Computed values

Task: estimate the PBE+D3(BJ) result for rhombohedral Ga$_3$InO$_6$ (R3, No. 146) (uniaxial [0001] strain of -1.2%).
Answer: volume 11 Å³ per atom

Q: What does PBEsol+D3 give for monoclinic SnCdMg$_2$O$_4$ (Pm, No. 6) (pressurized to 2 GPa) (remark: doubtful: it relaxed to a cell whose proportions differ from the given one's by over 8%)?
A: The volume is 12 Å³ per atom.

As measured, unstrained PtSb2 (Pa-3) has a volume of 22.28 Å³/atom (diffraction).
Q: What does r2SCAN give for pyrite-type PtSb$_2$ (biaxially strained by +3% in the (001) plane)?
A: The volume is 24 Å³ per atom.

Q: What does MACE-MPA-0 (machine-learned potential) give for tetragonal WGeO$_4$ (P4/mmm, No. 123)?
A: The volume is 10 Å³ per atom.

Task: estimate the PBE result for tetragonal Cd$_2$Ca (I4/mmm, No. 139).
Answer: volume 26 Å³ per atom

Task: estimate the PBEsol result for orthorhombic Ru$_3$VTa$_2$Si$_3$ (Amm2, No. 38).
Answer: volume 14 Å³ per atom

Q: What does CHGNet 0.3.0 (machine-learned potential) give for orthorhombic Zn$_5$SSe$_2$Te$_2$ (Imm2, No. 44) (uniaxial [100] strain of -2.4%)?
A: The volume is 25 Å³ per atom.

Experimentally, unstrained BaS2 (C2/c) has a volume of 29.04 Å³/atom (diffraction).
Q: What does PET-OMAD-S+D3(BJ) (machine-learned potential) give for monoclinic BaS$_2$ (C2/c, No. 15) (biaxially strained by +3% in the (001) plane)?
A: The volume is 28 Å³ per atom.